DFT results

Lu2RuP (Amm2) by DFT (LDA) -> calculated band gap 0.00 eV
GaMg$_3$N (Pm-3m) by DFT-r2SCAN -> calculated band gap 0.00 eV
rhombohedral Bi (R-3m), +3% uniaxial strain along [1-100] by DFT (LDA) (remark: doubtful: it relaxed to a cell whose proportions differ from the given one's by over 8%) -> calculated band gap 0.00 eV; vs experimental value: unstrained Bi (R-3m): smallest direct gap = 0.01 eV (0 K, L-point gap of a semimetal, indirect band overlap)
MgLa (Imma), lattice fixed to that of LaIn by DFT-HSE06 -> calculated band gap 0.00 eV; vs experimental value: unstrained MgLa (Pm-3m): band gap = 0 eV (a metal, no gap)
MgZr2Ge (P4/mmm) by DFT (LDA) -> calculated band gap 0.00 eV
CdZnMg$_4$O$_6$ (C2/m) by DFT-HSE06 -> calculated band gap 3.90 eV
dinickel boride (I4/mcm), (001) biaxial strain, ε = -2% by HSE03 -> calculated band gap 0.00 eV; vs experimental value: unstrained Ni2B (I4/mcm): band gap = 0 eV (metallic, no gap)
Bi$_2$ScYO$_8$ (P2) by WC -> calculated band gap 1.08 eV
hafnium germanate (I4$_1$/amd), lattice fixed to that of HfSiO$_4$ by DFT-HSE06 -> calculated band gap 6.99 eV
Sn2GePb5 (Pm), +4.5% biaxial strain in the (001) plane, other dimensions held by DFT-PBEsol -> calculated band gap 0.00 eV
scheelite LuNbO4 (I41/a) by DD-RSH-CAM -> calculated band gap 6.62 eV
chalcopyrite-type zinc silicon phosphide, at 5 gigapascals by PBE0 -> calculated band gap 2.54 eV; vs experimental value: ZnSiP2 (chalcopyrite, I-42d): band gap = 2.1 eV (earlier experiments on single crystals)